Computed values

According to MACE-MPA-0 (machine-learned potential), NbWAl10 (space group P312, trigonal) has an atomic volume of 15.4 Å^3/atom.
At the PBE level, tetragonal perovskite barium metatitanate (+0.75% biaxial strain in the (001) plane) shows a computed energy gap of 1.75 eV. Experimentally, BaTiO3 (P4mm) has a band gap of 3.3 eV (n-type).
According to HSE06@PBE, HfZrCl8 (space group P2, monoclinic) has a computed energy gap of 5.20 eV.
At the SevenNet-0 (machine-learned potential) level, NiCu (space group P-6m2, hexagonal) shows an atomic volume of 11.2 Å^3/atom.
At the GFN1-xTB (tight binding) level, SnSi5C6 (space group P3m1, trigonal) (-0.75% biaxial strain in the (10-10) plane) shows a strain energy of 1.793 meV/atom and a mean biaxial stress (tension positive) of -3.339 GPa.
At the LDA level, Mn2GaAl2Ge (space group P4mm, tetragonal) (+1.6% biaxial strain in the (001) plane, other dimensions held) shows a magnetization M of 0.67 μB per atom.
According to PBEsol, Ga4As3Sb (space group Amm2, orthorhombic) (remark: doubtful) has a Hill shear modulus of 37.75 GPa, a VRH-averaged elastic modulus E of 94.58 GPa, a νH of 0.253, a Vickers hardness HV from an empirical formula of 5.700 GPa, a polycrystalline longitudinal sound velocity of 4.606 km s⁻¹ and a transverse elastic wave velocity in the polycrystal of 2.650 km s⁻¹.
At the r2SCAN level, rock-salt LaS (space group Fm-3m) shows a bulk modulus of 84 GPa. In experiments on it, the bulk modulus is 89 GPa (powder, synchrotron X-ray diffraction in a diamond anvil cell).
At the MACE-MPA-0 (machine-learned potential) level, ScGa2In3N6 (space group C2/m, monoclinic) shows an atomic volume of 11.7 Å^3/atom.
According to PBE, GeSiO4 (space group P21/c) (-1% uniaxial strain along [001]) has an a of 5.156 Å, a unit cell dimension b of 4.387 Å, a c lattice constant of 5.116 Å, a mass per unit volume of 5.168 g/cm³, a nearest-neighbor distance averaged over all atoms of 1.796 Å and a shortest bond length from Si to its first coordination sphere of 1.771 Å.
At the PET-MAD-S 1.6 (machine-learned potential) level, Ge8SSe3Te4 (space group C2/m, monoclinic) shows a heat of formation of -0.06 eV per atom.
According to r2SCAN, TiMo3Co8 (space group P-4m2, tetragonal) (remark: doubtful) has an atomic volume of 12.5 Å^3/atom.
At the r2SCAN level, Ti2PtPdSi2 (space group Pmn2_1, orthorhombic) (+2.4% uniaxial strain along [001]) shows an atomic volume of 14.9 Å^3/atom.
According to r2SCAN, Zr3Nb3C4 (space group P3m1, trigonal) has a mass per unit volume of 6.848 g/cm³, a nearest-neighbor distance averaged over all atoms of 2.218 Å, an a of 3.247 Å, a c lattice constant of 15.94 Å and a Zr-site bond distance averaged over the first neighbor shell of 2.341 Å.
At the revPBE level, RbKCuBr4 (space group I-4m2, tetragonal) (remark: doubtful: the run may have ended in a false, metastable or unconverged electronic or spin state) shows a magnetization M of 0.00 μB per atom.
According to r2SCAN, tantalum monophosphide (TaP) (space group I4_1md, tetragonal) has a frequency of the lowest Γ-point optical mode (negative values denote imaginary frequencies) of 141.8 cm⁻¹.